Computed values

Q: What does PBE give for a 2D sheet of GeInSbSe₄?
A: The EA is 4.9 eV.

Q: What does PBE give for ordered AlSb₀.₂₅As₀.₇₅ (space group P4̄3m) (remark: doubtful)?
A: The volume is 25 Å³ per atom.

Q: What does r2SCAN+D3(BJ) give for GaB₃N₂As₂ (space group Cm) (same cell size and shape as GaB₃N₂P₂)?
A: The DOS within ~0.2 eV of EF is 0.108 states/eV per atom.

Q: What does LDA give for a 2D sheet of BiAsSe₂Te (under an in-plane biaxial strain of +2%) (remark: doubtful)?
A: The IP is 6.2 eV.

Task: estimate the PET-OMAD-S (machine-learned potential) result for CsCl-type MgLa.
Answer: C11 32.82 GPa, C12 33.81 GPa and C44 27.85 GPa

Q: What does PBE give for Cu₆B₂C₃O₃ (space group Pmm2)?
A: The DOS within ~0.4 eV of EF is 0.338 states/eV per atom.

Task: estimate the PBE result for MnSnTa₂O₈ (space group C2/m) ((100) plane strained biaxially by +0.8%).
Answer: volume 15 Å³ per atom

Q: What does r2SCAN+D3(BJ) give for Pt₂S₂SeTe (space group C2/m) (uniaxial [010] strain of +0.5%)?
A: The cell parameter a is 12.54 Å, the unit-cell edge length b is 3.714 Å, the lattice parameter c is 12.74 Å, the calculated density is 8.438 g/cc, the mean nearest-neighbour (NN) spacing is 2.450 Å and the shortest Te–neighbor distance in the first coordination shell is 2.624 Å.

Q: What does PBE give for RbAu₃S₂ (space group C2/m) (uniaxial [010] strain of -1.5%)?
A: The volume is 29 Å³ per atom.

Task: estimate the PBEsol result for Na₆GeWO₈ (space group P2) (same cell size and shape as Na₆SnWO₈) (remark: doubtful).
Answer: harmonic mean of the directional hole effective masses 2.403 mₑ

Q: What does PET-OMAD-S (machine-learned potential) give for 3R-copper indium oxide ((0001) plane strained biaxially by +2.25%)?
A: The volume is 14 Å³ per atom.
Measurements on unstrained CuInO2 (R-3m) find a volume of 13.60 Å³/atom (diffraction).

Task: estimate the PET-OMAD-S (machine-learned potential) result for Hf₂NbMoN₄ (space group P6̄m2).
Answer: volume 11 Å³ per atom